HSE06@PBE gives SnGeSiS₆ [Cc] (ε_biax = -1% in the (001) plane) a computed min. direct gap of 2.926 eV.

DFT (LDA) predicts that CaPbSn₂O₆ [Pmm2] (2.5 GPa) has a computed min. direct gap of 1.583 eV.

HSE06@PBE predicts that SnSiO4 [P2] (-0.75% uniaxial strain along [010]) has a computed min. direct gap of 4.557 eV.

HSE06@PBE gives Zn2HfGeO6 [R3] a computed min. direct gap of 4.647 eV.

DFT-PBE predicts that ordered CdSe₀.₅Te₀.₅ [R3m] (ε_biax = +2% in the (0001) plane) has a computed min. direct gap of 0.239 eV.

revTPSS predicts that SnSi2O6 [C2] (-2.4% biaxial strain in the (001) plane) has a computed min. direct gap of 3.565 eV.

DFT-r2SCAN predicts that Ba2SrPbHf4O12 [I4/mmm] (-0.8% uniaxial strain along [100]) has a computed min. direct gap of 4.340 eV.

optB88-vdW gives ordered RuGe₀.₅Si₀.₅ [P2₁] (uniaxial [100] strain of +1.5%) (remark: doubtful: the gap is so narrow that the bands may be crossed or inverted) a computed min. direct gap of 0.263 eV. In the lab, unstrained RuGe0.5Si0.5 (alloy, P213) shows a band gap of 0.2 eV (electrical transport).

DFT (LDA) gives ordered Mg₀.₂₅Cd₀.₅Zn₀.₂₅S [Pm] ((001) in-plane biaxial strain of +2.4%, no out-of-plane cell relaxation) a computed min. direct gap of 1.353 eV.

GW (G0W0@PBEsol) gives WSSe [R3m] a computed min. direct gap of 2.261 eV. Measurements on WSSe (alloy, P63/mmc) find an optical gap of 1.77 eV (1 layer, micro-photoluminescence peak).

AM05 gives TiSiC2 [R3m] (on the lattice of NbSiC2) a computed min. direct gap of 1.262 eV.

DFT-HSE06 predicts that a nanosheet of ordered Sn₀.₅Si₀.₅S₀.₅Se₁.₅ (constrained to the SnGeSSe₃ lattice) has a computed min. direct gap of 1.192 eV.

DFT-PBE predicts that ZrGe₂SiO₈ [Cmmm] (ε_biax = +0.8% in the (001) plane) has a computed min. direct gap of 2.186 eV.

HSE06@PBE gives BiSbSeTe₂ [Pm] (sheared by +3% between the [010] and [100] axes) (remark: doubtful: the gap is so narrow that the bands may be crossed or inverted) a computed min. direct gap of 0.088 eV.

HSE06@PBE predicts that strontium metaantimonate [P3̄1m] (constrained to the CaSb₂O₆ lattice) has a computed min. direct gap of 5.121 eV.

PBE0@PBE gives beta-K₂Hg₃Sn₂S₈ a computed min. direct gap of 3.564 eV.

DFT-PBE gives a nanosheet of As₄P₃Br₃ (-1.2% uniaxial strain along the shortest lattice vector) a computed min. direct gap of 1.043 eV.

LAK predicts that Ge₂SiN₄ [P2₁/m] (ε_biax = +3% in the (001) plane) has a computed min. direct gap of 3.233 eV.

DFT (LDA) predicts that a nanosheet of gallium(III) phosphide has a computed min. direct gap of 2.228 eV.

HSE06@PBE predicts that niobium(V) oxide [Pmmn] has a computed min. direct gap of 4.888 eV. Measurements on Nb2O5 (orthorhombic, Pbam) find a band gap of 3.5 eV.

HSE06@PBE gives KO₃Br [R3m] a computed min. direct gap of 4.862 eV.

DFT-PBE gives Cu₄HfS₄ [I4̄2m] a computed min. direct gap of 1.483 eV.

HSE03 gives ordered Hg₀.₅Cd₀.₅S₀.₅Te₀.₅ [P3m1] a computed min. direct gap of 0.203 eV.

DFT (LDA) predicts that Pb2ZrSnO6 [Amm2] has a computed min. direct gap of 2.265 eV.

DFT-PBEsol predicts that bismuth tantalate [Cmmm] (constrained to the BiVO₄ lattice) has a computed min. direct gap of 1.175 eV. In experiments on unstrained BiTaO4 (P-1), the band gap is 2.77 eV (powder, UV-visible diffuse reflectance).

HSE06@PBE predicts that Ge₂N₂O [Cmc2₁] (+2.4% uniaxial deformation along [001], cell otherwise fixed) has a computed min. direct gap of 3.894 eV.

PBE0@PBE predicts that demicheleite-(Br) (bismuth sulfide bromide) (uniaxial [010] strain of +2.25%) has a computed min. direct gap of 3.345 eV. As measured, BiSBr (Pnma) has a smallest direct gap of 1.97 eV (nanostructure, diffuse reflectance).

DFT-HSE06 gives Ru4Ge3Sn [R3] (remark: doubtful: the step to a band edge, which was taken from another method's bands, may not hold here) a computed min. direct gap of 0.535 eV.

PBE0 predicts that BP [F-43m] (on the lattice of BAs) has a computed min. direct gap of 4.845 eV. Experiment gives BP (F-43m) a smallest direct gap of 4.25 eV (film, photo- and electroreflectance).

DFT-HSE06 predicts that LiC [Immm] has a computed min. direct gap of 4.583 eV.

DFT (LDA) gives a nanosheet of ordered Sn₀.₅Ge₀.₅Se₁.₂₅S₀.₇₅ (under an in-plane biaxial strain of +2.4%) a computed min. direct gap of 0.487 eV.

GFN1-xTB (tight binding) gives 27R-silicon carbide (ε_biax = +3% in the (0001) plane) a computed min. direct gap of 3.061 eV. In experiments on unstrained SiC (3C, F-43m), the smallest direct gap is 6.0 eV (298 K).